HSE06 run on InGa3N4 in P-43m finished: calculated least direct gap = 2.19 eV [experiment: In0.25Ga0.75N (alloy, wurtzite, P63mc): band gap = 2.71 eV (film, spectroscopic ellipsometry)]
r2SCAN run on Cs₂HgSiSe₄ in Fddd finished: volume = 36.4 Å³/atom
r2SCAN run on HfAlB₄ in P6/mmm, (0001) facet finished: work function = 4.35 eV
r²SCAN+rVV10 run on La4As3 in I4/mmm, (114) surface finished: surface energy = 0.97 J/m2
r2SCAN run on h-magnesium monoxide in P6₃/mmc finished: share of the positive part of the expansion at 300 K that modes with a negative Grüneisen parameter cancel, by r2SCAN = 2 %, mean linear thermal expansion at 300 K in the full quasi-harmonic approximation by r2SCAN = 8.6 10⁻⁶/K [experiment: MgO (Fm-3m): linear thermal expansion coefficient = 13.5 10⁻⁶/K (mean value)]
HSE06 run on Na₃TlPd₁₀Se₁₂ in Amm2 finished: calculated least direct gap = 1.28 eV, density = 6.08 g/cm³
r2SCAN run on YTa₃O₆ in P6₃/mcm finished: bulk modulus = 181 GPa
AMSET without the carriers' screening of phonons (r²SCAN's bands fitted to HSE06's, with spin-orbit coupling) run on LiAgSn₂Si₃As₆ in I222, temperature: 300, bands: hse06, carriers: holes, doping: 19 finished: mobility of holes at 300 K by AMSET = 133 cm²/(V s), mobility of holes at 300 K by AMSET along the second-best axis = 99 cm²/(V s), share of polar phonons in the pure crystal's scattering of holes at 300 K = 93 %, rate at which polar phonons scatter holes in the pure crystal at 300 K = 19.6 per ps, mobility with 10¹⁹ holes per cm³ at 300 K by AMSET = 72 cm²/(V s), conductivity with 10¹⁹ holes per cm³ at 300 K by AMSET = 115 S/cm
r2SCAN run on half-Heusler LaPdBi, (3 1 0) facet finished: surface energy = 0.94 J/m2
an optimally tuned hybrid with spin-orbit coupling and HSE06's permittivity run on CdZn₂O₃ in Imm2, permittivity: HSE06 finished: calculated band gap = 2.26 eV
HSE06 run on Li₄Ni₃Ti₂O₉ in C2/m finished: calculated least direct gap = 3.78 eV
G0W0@r²SCAN (with r²SCAN's spin-orbit coupling added) run on Ca2OBr2 in Pnma finished: calculated least direct gap by G0W0 with spin-orbit coupling = 6.19 eV, calculated excess of the least direct gap over the band gap by G0W0 with spin-orbit coupling = 0.00 eV
AMSET without the carriers' screening of phonons (r²SCAN's bands fitted to HSE06's, with spin-orbit coupling) run on Zn2Sn2AsP3 in C2 finished: Seebeck coefficient with 10¹⁹ holes per cm³ at 900 K by AMSET = 462 μV/K, rate at which polar phonons scatter holes in the pure crystal at 900 K = 54.6 per ps, share of polar phonons in the pure crystal's scattering of holes at 900 K = 86 %, conductivity with 10¹⁹ holes per cm³ at 900 K by AMSET = 72 S/cm
DD-r²SCANH with spin-orbit coupling run on ordered Ga₂SiAsTe₀.₅Se₁.₅ in P3m1 finished: excess of the least direct gap over the band gap by DD-r2SCANH = 0.20 eV
r²SCAN+U run on Ti₆TaV₃O₂₂ in P1 finished: bulk modulus = 162 GPa
r²SCAN+rVV10 run on Ag₃Ru₄Te₈SBr in P2₁ finished: magnetic moment = 0.00 μB/atom
r²SCAN with the coupling to phonons run on ScZrH6 in Pm-3, spin-orbit: if heavy finished: Sommerfeld coefficient γ in r2SCAN, with any correction for spin-orbit coupling = 5.99 mJ/(mol K²)
r2SCAN run on V₄ZnGa₉ in Cmmm finished: formation energy = -0.28 eV/atom
the Boltzmann equation for a metal (on r²SCAN's electron-phonon coupling, with PBEsol's spin-orbit correction) run on Lu₂SnC in R3̄m, spin-orbit: if heavy finished: phonon-limited resistivity at 300 K in r2SCAN, with any correction for spin-orbit coupling = 73.56 μΩ cm, phonon-limited resistivity at 300 K along the best direction in r2SCAN, with any correction for spin-orbit coupling = 53.83 μΩ cm, ratio of the highest to the lowest resistivity by direction in r2SCAN, with any correction for spin-orbit coupling = 5.12, mean free path of electrons at 300 K in r2SCAN, with any correction for spin-orbit coupling = 2.9 nm, Drude lifetime of the electrons at 300 K in r2SCAN, with any correction for spin-orbit coupling = 3.0 fs, resistivity at 300 K of a square wire 8 nm wide in r2SCAN, with any correction for spin-orbit coupling = 65.9 μΩ cm
r²SCAN+rVV10 run on SnS (stannous sulfide) in P2₁3 finished: volume = 26.0 Å³/atom [experiment: SnS (Pnma): volume = 24.31 Å³/atom (diffraction)]
r2SCAN run on CaMnNH in P2₁/m finished: bulk modulus = 82 GPa
r²SCAN, from the Fermi surface run on PaRuGe in Pnma finished: mean plasma frequency = 1.72 eV
PBEsol run on Ti₂InC MAX phase finished: resistivity at 300 K of a square wire 8 nm wide = 18.2 μΩ cm
DD-r²SCANH run on alpha-anhydrous beryllium sulfate finished: excess of the least direct gap over the band gap by DD-r2SCANH = 0.31 eV